Calculated properties

GeSi<sub>2</sub> (P-3m1, No. 164) | PW91 | calculated E<sub>g</sub> 0.64 eV
cubic Br<sub>6</sub>K<sub>2</sub>Sn | DFT-r2SCAN | mean atomic volume 33.5 Å3/atom
BeSe<sub>2</sub>Zn (P3m1, No. 156) | DFT-r2SCAN | mean atomic volume 19.9 Å3/atom
Ba<sub>2</sub>LaNaO<sub>12</sub>Ti<sub>4</sub> (P-42m, No. 111), in the NaPb<sub>2</sub>LaTi<sub>4</sub>O<sub>12</sub> lattice | DFT-PBE (remark: doubtful) | effective mass of electrons 0.60 m0
CoCuNiSn (P2<sub>1</sub>/m, No. 11), uniaxially strained by +1.5% along [001], zero transverse strain | vdW-DF-cx | DOS within ~0.2 eV of E<sub>F</sub> 1.019 states/eV per atom | spin polarisation near the Fermi level -49.14 % | maximum local spin moment 1.190 μB
Cd<sub>2</sub>SSe (R3m, No. 160) | Stillinger-Weber (force field) | mean atomic volume 26.2 Å3/atom
GeSi (P3m1, No. 156), under 2 GPa | DFT-PBE | lattice parameter along the a axis 3.929 Å | lattice constant c 12.89 Å | ρ 3.884 g/cm3 | mean nearest-neighbour distance 2.388 Å | shortest Ge–X distance (X in the first shell) 2.406 Å | maximum distance from Ge to its first-shell neighbors 2.479 Å
AlAs<sub>6</sub>B<sub>5</sub> (Amm2, No. 38) | r2SCAN+rVV10 (remark: doubtful: it includes the strain energy of another functional's geometry) | ΔE<sub>f</sub> 0.38 eV atom⁻¹
γ-Li3AsO4 (Pnma) | PBE0@PBE | calculated smallest direct gap 6.825 eV
KYSn2O6 (P4/mmm) | DFT-r2SCAN | effective mass of electrons 0.25 m0
CGeSi<sub>4</sub> (Imm2, No. 44) | DFT (LDA) | lattice parameter along the a axis 3.564 Å | b lattice parameter 3.630 Å | lattice constant c 15.47 Å | ρ 3.267 g/cm3 | mean nearest-neighbour distance 2.166 Å
BaO<sub>6</sub>SrZr<sub>2</sub> (Pmm2, No. 25), -2% strain applied along the [100] axis | DFT-PBEsol | lattice parameter along the a axis 4.073 Å | b lattice parameter 8.334 Å | lattice constant c 4.202 Å | ρ 5.861 g/cm3 | mean nearest-neighbour distance 2.193 Å | shortest Sr–X distance (X in the first shell) 2.687 Å
Al<sub>2</sub>Ga<sub>3</sub>InN<sub>6</sub> (Cm, No. 8), +1.5% equibiaxial strain in (010) | DFT-PBEsol | mean atomic volume 11.9 Å3/atom
Co<sub>2</sub>NiTe<sub>4</sub> (Fd-3m, No. 227) | DFT-PBEsol | Poisson's ratio (Voigt–Reuss–Hill average) 0.321 | polycrystalline longitudinal sound velocity 4.429 km/s | polycrystalline shear wave velocity 2.276 km/s | elastic Debye temperature θ<sub>D</sub> 278.4 K
PdPtSi<sub>2</sub> (Pmn2<sub>1</sub>, No. 31), uniaxially strained by +2.4% along [100], zero transverse strain | revPBE | DOS within ~0.2 eV of E<sub>F</sub> 0.255 states/eV per atom | elastic strain energy 5.253 meV per atom | uniaxial stress (tension positive) 4.458 GPa
GePd<sub>5</sub>PtSi<sub>2</sub> (Amm2, No. 38) | PET-OMat-S (machine-learned potential) | ΔE<sub>f</sub> -0.62 eV atom⁻¹
FeS (F-43m, No. 216) | PW91 (remark: doubtful: it includes the strain energy of another functional's geometry) | total-energy difference E − E_P63/mmc -55.98 meV per atom
Al<sub>7</sub>Au<sub>3</sub>Lu (R-3c, No. 167), -0.5% strain applied along the [11-20] axis | DFT-PBE | mean atomic volume 18.0 Å3/atom [expt.: unstrained Al7Au3Lu (R-3c): volume = 17.52 Å³/atom (diffraction)]
VFe2Al (Fm-3m) | DFT-PBEsol (remark: without LO-TO splitting) | highest Γ-point phonon frequency 389 1/cm
AlNRu (P4/nmm, No. 129) | DFT-r2SCAN | DOS within ~0.2 eV of E<sub>F</sub> 0.345 states/eV per atom
WHfS4 (Cmmm) | PET-OMAD-S (machine-learned potential) | Hill-averaged shear modulus G<sub>H</sub> 33.75 GPa | Hill-averaged Young's modulus 91.99 GPa
SnSb2Te4, sheet | DFT-PBEsol (remark: without LO-TO splitting) | highest Γ-point phonon frequency 168 1/cm
Hg3ZnS3Se (Pm) | PBE0 | calculated smallest direct gap 1.598 eV
GaN<sub>2</sub>Sc (P4/mmm, No. 123), (001) in-plane biaxial strain of +4.5%, no out-of-plane cell relaxation | DFT (LDA) | calculated E<sub>g</sub> 0.00 eV